First-principles data

DFT-LDA predicts that Li$_{4}$ClF$_{3}$ (space group #221) has a volume of 10 Å³ per atom.

revTPSS gives double perovskite cesium silver indium bromide (constrained to the Cs$_{2}$AgBiBr$_{6}$ lattice) a calculated band gap of 0.5 eV. In the lab, unstrained Cs2AgInBr6 (Fm-3m) shows an optical gap of 2.36 eV (powder, diffuse reflectance).

LAK predicts that half-Heusler LuPdSb (space group F-43m) has an energy of formation of -1.0 eV per atom.

GLLB-SC predicts that Ge$_{2}$STe (space group #160) (+1% biaxial (0001) strain at constant perpendicular cell length) (remark: doubtful) has a hole mass (harmonic mean over directions) of 0.172 m_e.

DFT (PBE) gives shandite-type Ni3Sn2S2 (space group R-3m) (at 7.5 GPa) a density of states within about 0.2 eV of the Fermi level of 0.498 states/eV per atom.

DFT (PBEsol) gives CSi$_{7}$ (space group #115) a volume of 17 Å³ per atom.

PET-MAD-S 1.6 (machine-learned potential) gives MoWTiC$_{2}$ (space group #160) (remark: without LO-TO splitting) a top optical phonon of 631 cm⁻¹.

RPBE predicts that Cu (space group Fm-3m) (-0.8% biaxial strain in the (001) plane) has a density of states within about 0.2 eV of the Fermi level of 0.299 states/eV per atom, a mean Fermi velocity of 11.19 10⁵ m/s, a Drude plasma energy (mean over directions) of 8.947 eV, a Drude plasma energy (in the basal plane) of 8.935 eV, a Drude plasma energy (along c) of 8.973 eV and a resistivity times mean free path, ρλ (mean over directions) of 6.911 10⁻¹⁶ Ω m². When unstrained Cu (Fm-3m) is measured, the plasma energy is 9.3 eV (bulk, Drude parameter) and the plasma energy is 8.4 eV (300 K, infrared Drude fit).

DFT (r2SCAN) gives tungsten a density of states within about 0.2 eV of the Fermi level of 0.386 states/eV per atom and a mean Fermi velocity of 8.707 10⁵ m/s.

DFT (r2SCAN) predicts that TiSiC$_{2}$ (space group #156) (uniaxial [1$\bar{1}$00] strain of +2%) has a mean transverse strain of -0.623 %.

optB88-vdW gives TiMoC (space group R3m) (remark: doubtful: it includes the strain energy of another functional's geometry) an energy of formation of -0.4 eV per atom.

PET-OMat-S (machine-learned potential) gives nickel selenide (space group #194) (constrained to the NiS lattice) an elastic constant C44 of 51.41 GPa, a Poisson's ratio (Hill average) of 0.450, a longitudinal speed of sound in a polycrystal of 5.492 km/s, a transverse speed of sound in a polycrystal of 1.659 km/s and an elastic Debye temperature of 237.3 K.

DFT-LDA predicts that AlAgTi$_{2}$ (space group #139) (constrained to the Ti$_{2}$CuAl lattice) has a net moment of 0.0 μB per atom.

DFT (PBEsol) predicts that half-Heusler NiHfSi has an elastic constant C44 of 94.67 GPa, a Poisson's ratio (Hill average) of 0.262, a longitudinal speed of sound in a polycrystal of 5.596 km/s, a transverse speed of sound in a polycrystal of 3.178 km/s and an elastic Debye temperature of 420.9 K.

DFT (r2SCAN) gives silicon carbide (space group #194) a density of 4.005 g/cm³, a mean distance to the nearest neighbour of 2.026 Å, a lattice constant a of 2.857 Å, a lattice constant c of 4.702 Å and a shortest distance from Si to another atom of 2.026 Å. In experiments on SiC (moissanite (hexagonal), P63mc), the density is 3.2 g/cm³.

r2SCAN+D3(BJ) predicts that zinc-blende CdTe (space group F-43m) (+2.4% uniaxial strain along [110]) has an energy relative to the unstrained cell of 2.341 meV/atom and a uniaxial stress, positive in tension of 0.911 GPa.